BAs (boron arsenide) (P6̄m2, #187)
functional: LDA
volume: 17.6 Å3/atom
lab value: BAs (F-43m): volume = 13.63 Å³/atom (diffraction)

ordered Ta₀.₅Nb₀.₅SSe (P3m1, #156)
functional: LDA
density of states within about 0.2 eV of the Fermi energy: 0.869 states/eV per atom

Pb₂ZrTaO₆ (P4/mmm, #123), -1.5% biaxial strain parallel to (001)
functional: r2SCAN
a-axis length: 5.734 Å
length of lattice vector c: 4.149 Å
ρ: 9.527 g/cc
mean nearest-neighbour (NN) spacing: 2.182 Å
shortest O–neighbor distance in the first coordination shell: 1.973 Å
longest O–neighbour distance in the first coordination sphere: 2.081 Å

ordered Li₀.₅K₀.₅TaO₃ (R3, #146)
functional: r2SCAN
orientationally averaged effective hole mass (harmonic average): 1.645 mₑ

HfCoSi (F4̄3m, #216)
functional: PBEsol
magnetic moment per atom: 0.26 μ_B/atom

Co₃Ni (P6̄m2, #187)
functional: PET-OMat-S (machine-learned potential)
volume: 10.8 Å3/atom

ordered Na₀.₅Li₀.₅BO₂ (I4̄, #82)
functional: HSE06@PBE
calculated E_g (direct): 8.585 eV

rock-salt InN (Fm-3m), -0.75% uniaxial strain along [001]
functional: GFN1-xTB (tight binding)
lowest q = 0 optical phonon frequency ν_opt (minus sign if imaginary): 251.5 cm^-1

GeSc2SeTe3 (Imm2), +3% uniaxial strain along [010]
functional: LDA
volume: 26.3 Å3/atom

Y₂Si₂O₅Se₂ (I4/mmm, #139), at p = 4 GPa
functional: LAK
calculated E_g (direct): 1.399 eV

GdPd (Cmcm), -0.5% uniaxial strain along [010]
functional: PET-OMat-S (machine-learned potential)
volume: 23.4 Å3/atom
lab value: unstrained GdPd (Cmcm): volume = 22.41 Å³/atom (diffraction)

HfNbC₂ (P4/mmm, #123)
functional: LDA
volume: 11.4 Å3/atom

Ruddlesden-Popper Sr₃Mo₂O₇ (I4/mmm, #139)
functional: PBEsol
calculated band gap E_g: 0.00 eV

ordered SnS₁.₅Se₀.₅ (Pm, #6), +3% biaxial strain in (100), no Poisson relaxation
functional: LDA
remark: doubtful
m_e*: 0.35 mₑ

rhombohedral Bi2Se3 (R-3m), +2% biaxial strain in the (0001) plane, other dimensions held
functional: GFN1-xTB (tight binding)
strain energy: 6.855 meV per atom
⟨σ_∥⟩ (tension positive): 2.016 GPa

EuZn2PAs (P3m1)
functional: SevenNet-0 (machine-learned potential)
volume: 21.0 Å3/atom

V6SiAs (Pm-3)
functional: r2SCAN
density of states within about 0.2 eV of the Fermi energy: 0.961 states/eV per atom

orthorhombic BaCl2 (Pnma), +1.5% biaxial strain in the (100) plane, other dimensions held
functional: PBEsol
lowest q = 0 optical phonon frequency ν_opt (minus sign if imaginary): 27.45 cm^-1
average high-frequency dielectric constant: 3.312
static refractive index n(0) averaged over directions: 1.820
lab value: unstrained BaCl2 (α, Pnma): refractive index = 1.73 (at 589 nm)

zinc blende cadmium sulfide
functional: GW (G0W0 from PBE)
calculated band gap E_g: 1.93 eV
lab value: band gap = 2.4 eV (zincblende, 300 K, direct)

GeSn₈C (Imm2, #44)
functional: PBE
density of states within about 0.2 eV of the Fermi energy: 0.208 states/eV per atom

MnFeAs (P6̄2m, #189)
functional: r2SCAN
maximum local spin moment: 3.422 μB
lab value: MnFeAs (tetragonal, P4/nmm): ordered moment = 3.6 μB (for Mn, 290 K)

GaS (gallium(II) sulfide) (R3̄m, #166)
functional: r2SCAN+D4
bulk elastic modulus: 37 GPa
lab value: GaS (P63/mmc): bulk modulus = 37 GPa

Ni (Fm-3m)
functional: PBEsol
mean nearest-neighbour (NN) spacing: 2.448 Å
a-axis length: 3.462 Å
⟨d_NN⟩ (Ni site, 12-fold coordination): 2.448 Å
lab value: a = 3.524 Å (fcc, 298 K, 99.99% Ni)

EuGaSn (Cmcm, #63)
functional: PBE+U
maximum local spin moment: 6.750 μB